{"compound": "ordered MgS0.8Te0.2", "space_group": "I-4", "method": "LDA", "calculated band gap [eV]": 2.91}
{"compound": "RbVBr6", "space_group": "F-43m", "system": "+3% uniaxial strain parallel to [001]", "method": "HSE06", "calculated band gap [eV]": 1.29}
{"compound": "Ba3Ga2Ge2", "space_group": "Immm", "method": "HISS", "calculated band gap [eV]": 0.00}
{"compound": "MgV2Se4", "space_group": "C2/m", "method": "HSE06", "calculated band gap [eV]": 0.00}
{"compound": "SrMg2Ag4", "space_group": "I4/mmm", "system": "+1% uniaxial strain parallel to [110]", "method": "HSE06", "calculated band gap [eV]": 0.00}
{"compound": "ordered Ta0.5Nb0.5W0.5Mo0.5", "space_group": "P4mm", "method": "PBEsol", "calculated band gap [eV]": 0.00}
{"compound": "Ru3Pd3Al5Sn", "space_group": "Cmm2", "system": "+1% (001) biaxial strain, out-of-plane dimension fixed", "method": "TASK", "calculated band gap [eV]": 0.00}
{"compound": "Cu2Cd3Sn", "space_group": "Cmmm", "method": "r2SCAN+SOC", "calculated band gap [eV]": 0.00}
{"compound": "SrCu2CdSb2", "space_group": "P-3m1", "method": "r2SCAN", "calculated band gap [eV]": 0.00}
{"compound": "In4GeS3", "space_group": "I4/mmm", "system": "2 GPa", "method": "HSE06", "calculated band gap [eV]": 0.00}
{"compound": "wurtzite gallium phosphide", "space_group": "P6_3mc", "system": "shear strain of +3% between the [1-100] and [0001] directions", "experimental value": "GaP (P63mc): band gap = 2.19 eV (nanostructure, film, 10 K, photoluminescence excitation)", "method": "B1WC", "calculated band gap [eV]": 2.15}
{"compound": "ordered Si0.5Sn0.5", "space_group": "Pnnm", "method": "HSE06", "calculated band gap [eV]": 1.01}
{"compound": "hexagonal lanthanum oxysulfide", "space_group": "P-3m1", "method": "HSEsol", "calculated band gap [eV]": 4.06}
{"compound": "Mg2Cu", "space_group": "P4/mmm", "experimental value": "Mg2Cu (Fddd): band gap = 0 eV (metallic, no gap)", "method": "HSE06", "calculated band gap [eV]": 0.00}
{"compound": "C3I3P3", "space_group": "R-3c", "system": "3 GPa", "method": "r2SCAN+D3(BJ)", "calculated band gap [eV]": 1.32}
{"compound": "NaGaCl3Br", "space_group": "Cm", "system": "-2.4% uniaxial strain along [010]", "method": "GW (G₀W₀@HSE06)", "calculated band gap [eV]": 7.22}
{"compound": "CsCdBiBr6", "space_group": "P-31c", "method": "TM", "calculated band gap [eV]": 3.72}
{"compound": "NaBrF2", "space_group": "R-3m", "method": "LDA (VWN)", "calculated band gap [eV]": 1.33}
{"compound": "HfIr", "space_group": "P4/mmm", "method": "sX-LDA", "calculated band gap [eV]": 0.00}
{"compound": "Fr9Bi2Sb", "space_group": "Immm", "system": "-1.5% biaxial strain in the (010) plane", "method": "HSE06", "calculated band gap [eV]": 0.17}
{"compound": "CaCd5Se6", "space_group": "C2/m", "method": "r2SCAN", "calculated band gap [eV]": 0.75}
{"compound": "LiVSe2", "space_group": "R3m", "system": "+1.5% (0001) biaxial strain, out-of-plane dimension fixed", "method": "HSE06", "calculated band gap [eV]": 0.68}
{"compound": "Sn3MoSe2Te6", "space_group": "P3m1", "method": "PBEsol", "calculated band gap [eV]": 0.00}
{"compound": "Hf4ZrTiN4O6", "space_group": "Cm", "system": "at 4 GPa", "method": "M06-2X", "calculated band gap [eV]": 6.42}
{"compound": "MnFe2Co4Pd2", "space_group": "P3m1", "method": "PBEsol+DMFT", "calculated band gap [eV]": 0.00}
{"compound": "CuZn", "space_group": "Pmmn", "experimental value": "CuZn (Pm-3m): band gap = 0 eV (metallic, no gap)", "method": "vdW-DF-cx", "calculated band gap [eV]": 0.00}
{"compound": "ordered GaTe0.25S0.75", "space_group": "Pm", "system": "shear strain of +2.25% between the [100] and [010] directions", "method": "LDA", "calculated band gap [eV]": 0.95}
{"compound": "Pb4Sn3Se2Te5", "space_group": "R3m", "system": "(0001) in-plane biaxial strain of -0.75%", "method": "N12", "calculated band gap [eV]": 0.39}
{"compound": "MnHg3Se4", "space_group": "P-43m", "system": "spins alternating (111) planes", "method": "HSE06", "calculated band gap [eV]": 0.68}
{"compound": "Fe7Pd", "space_group": "I4/mmm", "method": "N12", "calculated band gap [eV]": 0.00}
{"compound": "W5Ge", "space_group": "Cmmm", "system": "lattice fixed to that of V5Ge", "method": "BEEF-vdW", "calculated band gap [eV]": 0.00}
{"compound": "PtMoTe4", "space_group": "C2/m", "method": "r2SCAN+rVV10", "calculated band gap [eV]": 0.00}